Simulation summary

| Compound | Symmetry | Case | Method | Remark | Result | observed |
|---|---|---|---|---|---|---|
| KN$_3$ | P4/mmm | - | DD-r²SCANH | - | calculated smallest valence-to-conduction band gap at the same k-point 7.133 eV | - |
| RbNbO$_3$ | P4mm | - | MACE-MPA-0 (machine-learned potential) | - | mean atomic volume 18.0 A^3/atom | RbNbO3 (P-1): volume 17.24 Å³/atom (diffraction) |
| HfAg2 | P6/mmm | - | PBEsol | - | Debye temperature Θ$_D$ from the average sound velocity 255.4 K | - |
| Na3VS2Se2 | Cmm2 | - | vdW-DF2 | - | mean atomic volume 41.9 A^3/atom | - |
| LiTa$_2$NbO$_8$ | C2 | - | PBEsol | doubtful: the cell isn't fully relaxed | ΔH$_f$ -2.79 eV/atom | - |
| MoMn2Si | Fm-3m | - | r2SCAN | - | mean atomic volume 11.9 A^3/atom | - |
| CdLa3O | Pm-3m | +2% uniaxial strain along [110], other dimensions held | optB88-vdW | - | lowest zone-centre optic mode frequency (negative when imaginary) 62.72 cm^-1 | - |
| Y2Sc2Ge2N | I4/mmm | - | LDA | - | mean atomic volume 18.9 A^3/atom | - |
| Ga2TaNbO8 | P2 | - | HSE06 | doubtful | directional harmonic mean hole mass ⟨1/m$_h$*⟩⁻¹ 1.461 m_0 | - |
| TaNbMo2 | F-43m | - | r2SCAN | - | mean atomic volume 16.6 A^3/atom | - |
| NaBaSrO$_6$I | F-43m | - | r²SCANh+SOC | - | mean atomic volume 13.8 A^3/atom | - |
| KSbSe$_2$ | C2/c | - | r²SCAN+rVV10 | doubtful: it includes the strain energy of another functional's geometry | ΔH$_f$ -0.81 eV/atom | - |
| Zr3Au3Cu2 | P-62m | - | PBEsol | - | mean density of states in a window of roughly ±0.2 eV centred on E$_F$ 1.008 states/eV per atom; Hill-averaged shear modulus G$_H$ 49.87 GPa; E$_{Hill}$ 134.5 GPa; elastic modulus C$_{11}$ 227.8 GPa; elastic modulus C$_{12}$ 99.89 GPa; elastic modulus C$_{13}$ 130.8 GPa | - |
| W2Mo2Te7Se | Pm | - | rev-vdW-DF2 | - | average electron effective mass 0.96 m_0 | - |
| Mg$_3$Hf$_2$TiIr$_3$Ga$_3$ | Imm2 | - | PBEsol | doubtful | average electron effective mass 1.70 m_0 | - |
| YNi$_2$Al | P6$_3$/mmc | at the lattice parameters of ScNi$_2$Al | r2SCAN | - | basal-plane ρ$_e$-ph at 300 K 13.81 micro-ohm cm; c-axis resistivity due to electron-phonon scattering at 300 K 20.96 micro-ohm cm; λ 0.334; mean free path of electrons at 300 K 7.570 nm | - |
| RuSn$_4$P$_4$ | P1 | - | MACE-MPA-0 (machine-learned potential) | - | Hill-averaged shear modulus G$_H$ 30.64 GPa; E$_{Hill}$ 81.45 GPa; VRH Poisson's ratio 0.329; longitudinal sound velocity v$_l$ (polycrystalline) 4.549 km/s; polycrystalline transverse sound velocity 2.297 km/s; Debye temperature Θ$_D$ from the average sound velocity 272.7 K | - |
| Cd4Zn2Se2Te3S | P1 | +2% biaxial strain in the (100) plane, other dimensions held | HSE06 | - | calculated bandgap 1.53 eV | - |
| SrCr$_2$F$_6$ | P-31m | - | PBEsol | - | ΔH$_f$ -2.64 eV/atom | - |
| L12 TiPd$_3$ | Pm-3m | -1.5% (111) biaxial strain | HISS | without LO-TO splitting | top zone-centre optical mode 247 cm^-1 | - |
| Y$_2$ZrO$_5$ | Cmcm | - | r2SCAN | - | lowest zone-centre optic mode frequency (negative when imaginary) -104.3 cm^-1; relative permittivity ε$_r$ (electronic contribution, averaged over directions) 4.150; isotropically averaged refractive index n(λ → ∞) 2.037 | - |
| Au$_2$Al$_2$SeS$_3$ | Pm | - | r²SCAN+D3(BJ) | - | average electron effective mass 0.40 m_0 | - |
| Cd$_2$Zn$_3$SSe$_4$ | R3m | -1.5% (11-20) biaxial strain | HSE06 | - | strain perpendicular to the (11-20) plane 1.319 % | - |
| Na4Be4As3P | I4mm | - | r²SCAN+D3(BJ)-ATM | doubtful | average electron effective mass 0.48 m_0 | - |